Calculated properties

cubic CsGeCl$_3$ was studied in DFT-HSE06, where its theoretical least direct gap equals 1.26 eV.

PtGeS in Pmn21 was studied in DFT-HSE06, where its theoretical least direct gap equals 1.71 eV.

Cd$_2$OF$_2$ in P$\bar{4}$m2 was studied in DFT-HSE06, where its theoretical least direct gap equals 1.98 eV.

Within DFT-HSE06, Ta2CsO5F in Imma, orthorhombic is found to have a theoretical least direct gap of 4.60 eV.

Sr$_4$PbO$_5$ in I4/m was studied in DFT-HSE06, where its theoretical least direct gap equals 3.52 eV.

Within DFT-HSE06, Li$_2$Tl$_2$SiS$_4$ in C222 is found to have a theoretical least direct gap of 2.92 eV.

Within DFT-HSE06, KMgRhF$_6$ in F$\bar{4}$3m is found to have a theoretical least direct gap of 4.07 eV.

Within DFT-HSE06, SrMgPF in P4/nmm is found to have a theoretical least direct gap of 2.47 eV.

Ga$_2$BAs$_3$O$_{12}$ in C2 was studied in DFT-HSE06, where its theoretical least direct gap equals 5.99 eV, its density equals 3.56 g/cm³ and its energy above competing phases equals 12 meV/atom.

AgCuI$_2$ in P$\bar{4}$m2 was studied in DFT-HSE06, where its theoretical least direct gap equals 2.43 eV.

BaP$_3$ in C2/m was studied in DFT-HSE06, where its theoretical least direct gap equals 1.29 eV.

Within DFT-HSE06, cubic Pb$_2$MgWO$_6$ is found to have a theoretical least direct gap of 3.83 eV.

Li$_2$Tl$_2$SiO$_4$ in P2$_1$ was studied in DFT-HSE06, where its theoretical least direct gap equals 2.49 eV.

In the lab, SbI3 (R-3) shows a band gap of 2.2 eV. Within DFT-HSE06, SbI$_3$ in R$\bar{3}$c is found to have a theoretical least direct gap of 1.19 eV.

CaLaN$_2$H in P6$_3$mc was studied in DFT-PBEsol, where its theoretical least direct gap equals 1.51 eV.

Within DFT-HSE06, Ca$_2$NbN$_3$ in P$\bar{1}$ is found to have a theoretical least direct gap of 2.41 eV.

Within DFT-HSE06, LuInF6 in Fm-3m is found to have a theoretical least direct gap of 8.13 eV.

As measured, Sr2MgWO6 (I4/m) has a band gap of 3.6 eV (powder, diffuse reflectance). tetragonal Sr$_2$MgWO$_6$ was studied in DFT-HSE06, where its theoretical least direct gap equals 4.58 eV, its density equals 6.45 g/cm³ and its energy above competing phases equals -46 meV/atom.

Within DFT-HSE06, RbNaSiO$_3$ in Pna2$_1$ is found to have a theoretical least direct gap of 5.96 eV.

ThZnPN in R$\bar{3}$m was studied in DFT-PBEsol, where its theoretical least direct gap equals 1.13 eV.

Within DFT-HSE06, Sn$_3$SiS$_2$F$_6$ in P31m is found to have a theoretical least direct gap of 2.36 eV.

Within DFT-HSE06, PtI$_2$ in C2/m is found to have a theoretical least direct gap of 2.05 eV.

Within DFT-HSE06, Ca$_2$PtTe$_2$Cl$_4$ in P$\bar{3}$m1 is found to have a theoretical least direct gap of 1.44 eV.

Within DFT-r2SCAN, Tl$_3$BaInI$_6$ in I4mm is found to have a theoretical least direct gap of 2.71 eV.

SrAs in P$\bar{6}$2m was studied in DFT-HSE06, where its theoretical least direct gap equals 1.52 eV.

Within DFT-HSE06, Ba$_3$Hf$_3$GeS$_{10}$ in P$\bar{1}$ is found to have a theoretical least direct gap of 1.85 eV.

CdClF in P4/nmm was studied in DFT-HSE06, where its theoretical least direct gap equals 3.93 eV.

Within DFT-HSE06, rhombohedral PbZrO$_3$ in R3c is found to have a theoretical least direct gap of 4.07 eV.

LuNiAs in F-43m was studied in DFT-HSE06, where its theoretical least direct gap equals 1.47 eV.

Within HSE06+D3, LaHgI$_5$ in C2/m is found to have a theoretical least direct gap of 2.18 eV, a theoretical band gap with spin-orbit coupling of 1.99 eV, a density of 6.39 g/cm³ and an energy above competing phases of 32 meV/atom.

LiAlF4 in Cmmm was studied in r2SCAN+rVV10, where its theoretical least direct gap equals 8.73 eV.

Within DFT-HSE06, Pb$_2$(CO$_3$)(SeO$_3$) in R3m is found to have a theoretical least direct gap of 4.53 eV.